According to HSE12s, EuMg5 [Cmmm] (remark: not the ground state) has a net magnetization of 1.21 μB per atom.
According to PET-OMat-S+D3(BJ) (machine-learned potential), CaSnS2 [Fd-3m] has a polycrystalline transverse sound velocity of 2.906 km/s and a θD from the mean sound velocity of 335.1 K.
According to SevenNet-0 (machine-learned potential), Ru9Pt [P-6m2] (remark: without LO-TO splitting) has a highest phonon wavenumber at q = 0 (without LO–TO splitting) of 240 cm^-1.
According to LAK, AuSnBi [P-43m] has a V/N of 29.7 Å³/atom.
At the GGA-PBEsol level, SrCuMnGe2 [C2] (remark: not the ground state) shows a formation energy from the elements of -0.32 eV/atom.
At the SevenNet-l3i5 (machine-learned potential) level, Hf5Fe [C2/m] shows an incompressibility of 111 GPa.
According to HSE06, Mn6Te5S [R3] (+1.6% uniaxial strain along [11-20], other dimensions held) has a net magnetization of 0.00 μB per atom.
According to PET-OMAD-S (machine-learned potential), Sc2TiNbGe2 [P-4m2] has a V/N of 18.2 Å³/atom.
At the rVV10 level, C54H58Si2 [P-1] (remark: doubtful) shows a CBM effective mass of 1.65 m₀.
At the GGA-PBEsol level, VMoB3 [Amm2] (Amm2 order with 39% unlike pairs) shows a V/N of 8.7 Å³/atom.
At the GGA-PBEsol level, Ta3MoSi2 [Fmm2] shows a formation energy from the elements of -0.53 eV/atom.
At the MS-B86bl level, Zr2Al3 [Fdd2] (-2% biaxial strain in the (001) plane) shows a N(E) within ~0.2 eV of EF of 0.519 states/eV per atom, a strain energy per atom of 11.42 meV per atom and a mean in-plane stress (negative in compression) of -5.056 GPa.
According to r2SCAN+D3(BJ), As7PS12 [Pm] has a hole effective mass mh* harmonically averaged over directions of 1.046 m₀.
According to r²SCAN, Ag4WO5 [I4/m] (+2% biaxial strain in the (001) plane) has a strain energy per atom of 3.304 meV per atom and a mean in-plane stress (negative in compression) of 2.169 GPa.
According to GGA-PBEsol, D022 tantalum trialuminide has a formation energy from the elements of -0.32 eV/atom. When it is measured, the formation enthalpy is -95.3 kJ/mol (298 K, Knudsen effusion mass spectrometry).
At the HISS level, Ni3CuIn2 [P3m1] shows a N(E) within ~0.2 eV of EF of 0.431 states/eV per atom.
At the GGA-PBEsol level, VPd5 [Cmmm] (-1.6% biaxial strain in the (100) plane) shows a net magnetization of 0.08 μB per atom.
At the HSE06+D3 level, AlNbF8 [Amm2] shows a strong-absorption onset (α = 10 μm⁻¹) of 7.984 eV, a reflectance at 589 nm of 3.331 %, a real part of the complex refractive index at 589 nm of 1.446, an extinction coefficient κ (λ = 589 nm) of 0.000, a real part of the complex refractive index at 193 nm of 1.612 and an extinction coefficient κ (λ = 193 nm) of 0.001.
At the r²SCAN level, 4H-zinc monosulfide [P63mc] shows a V/N of 19.6 Å³/atom. Measurements on it find a volume of 19.81 Å³/atom (4-layer polytype, diffraction).
At the GAM level, In2Ga3N2Sb3 [R3m] (remark: doubtful: it includes the strain energy of another functional's geometry) shows a formation energy from the elements of 0.36 eV/atom.
At the GGA-PBEsol level, Fe5Co6Pb [Immm] (on the lattice of Fe5Co6Ga) shows a calculated electronic band gap of 0.00 eV.
According to SevenNet-0 (machine-learned potential), RbTiBr3 [P63/mmc] has a formation energy from the elements of -1.50 eV/atom.
At the PET-OMat-S (machine-learned potential) level, NiFe [Pm-3m] (remark: doubtful: the cell is unstable against strain in DFT) shows a C11 of 21.87 GPa, a C12 of 187.1 GPa and a C44 of 94.76 GPa.
According to MACE-MPA-0 (machine-learned potential), Mn3Fe3Ga2 [Pmmm] has an incompressibility of 129 GPa.
At the r²SCAN level, Na2MgC2O6 [R-3] shows a formation energy from the elements of -2.08 eV/atom.
At the PET-OMAD-S (machine-learned potential) level, Nb4Au [Fmmm] (-2.4% uniaxial strain along [001]) shows a strain energy per atom of 3.700 meV per atom and a tension-positive uniaxial stress of -2.817 GPa.
At the HSE06+D3(BJ) level, RbAs4N3O6 [P6/mmm] (on the lattice of KAs4N3O6) shows a strong-absorption onset (α = 10 μm⁻¹) of 5.008 eV, a reflectance at 589 nm of 10.19 %, a real part of the complex refractive index at 589 nm of 1.938, an extinction coefficient κ (λ = 589 nm) of 0.000, a real part of the complex refractive index at 193 nm of 2.324 and an extinction coefficient κ (λ = 193 nm) of 0.979.
At the HSE06 level, ZrSi3C4 [Amm2] shows a calculated electronic band gap of 1.73 eV.
According to LDA, C4H21NO6 [P21/m] (at 1 GPa) (remark: doubtful: the cell isn't fully relaxed) has a V/N of 6.3 Å³/atom. Measurements on C4H21NO6 (P21/m) at ambient pressure find a volume of 8.44 Å³/atom (190 K, diffraction).
At the GGA-PBEsol level, MgSc2Fe [P4/mmm] (-1% biaxial strain in the (001) plane) (remark: without LO-TO splitting) shows a highest phonon wavenumber at q = 0 (without LO–TO splitting) of 277 cm^-1.
According to vdW-DF, Re3Ge [Pm-3n] has a N(E) within ~0.2 eV of EF of 1.041 states/eV per atom.
According to rSCAN, L12 TiPd3 [Pm-3m] (-1.2% uniaxial strain along [111]) has a V/N of 14.7 Å³/atom. Experimentally, unstrained TiPd3 (Pm-3m) has a volume of 13.94 Å³/atom (diffraction).